DFT results

| Formula | Symmetry | System | observed | Functional | Remark | Result |
|---|---|---|---|---|---|---|
| W2B | I4/mcm | +4.5% [100] uniaxial strain | - | PET-OMAD-S (machine-learned potential) | - | min. optical phonon freq. at Γ (imag. as negative) 16.82 cm⁻¹ |
| B1 ZrN | - | biaxial ε∥ = -2.4%, (111) plane | unstrained ZrN (Fm-3m): volume = 11.99 Å³/atom (diffraction) | MACE-MPA-0 (machine-learned potential) | - | V/N 11.9 A^3/atom |
| NaLaOsH6 | F-43m | - | - | PBEsol | without LO-TO splitting | highest-frequency Γ mode without LO–TO splitting 1915 cm⁻¹ |
| HfV2In4 | I4/mmm | - | - | HSE06 | - | min. optical phonon freq. at Γ (imag. as negative) 58.88 cm⁻¹ |
| Cd3Hg2STe4 | Imm2 | - | - | r2SCAN+SOC | doubtful: the gap is so narrow that the bands may be crossed or inverted | calculated lowest direct bandgap 0.061 eV |
| Sr2Mn2OTe2F2 | I4/mmm | -0.5% [110] uniaxial strain | - | CHGNet 0.3.0 (machine-learned potential) | - | V/N 21.8 A^3/atom |
| Cs2SrCaBr6 | Fm-3m | - | - | r2SCAN | - | V/N 39.7 A^3/atom |
| zinc-blende BeO | - | - | BeO (P63mc): volume = 6.90 Å³/atom (diffraction) | Tersoff (force field) | - | V/N 7.4 A^3/atom |
| CoTe | P63/mmc | - | - | PBEsol+SOC | - | calculated VBM–CBM gap 0.00 eV |
| SrOsIrSe6 | P312 | - | - | PET-OMat-S (machine-learned potential) | doubtful: it relaxed to a cell whose proportions differ from the given one's by over 8%; without LO-TO splitting | highest-frequency Γ mode without LO–TO splitting 225 cm⁻¹ |
| YAgSSe | R-3m | - | - | HSE06 | doubtful: it includes the strain energy of another functional's geometry | relative total energy (P21 phase taken as zero) 31.40 meV atom⁻¹ |
| LaSeCl | Pmmn | - | - | rVV10 | - | min. optical phonon freq. at Γ (imag. as negative) -43.10 cm⁻¹ |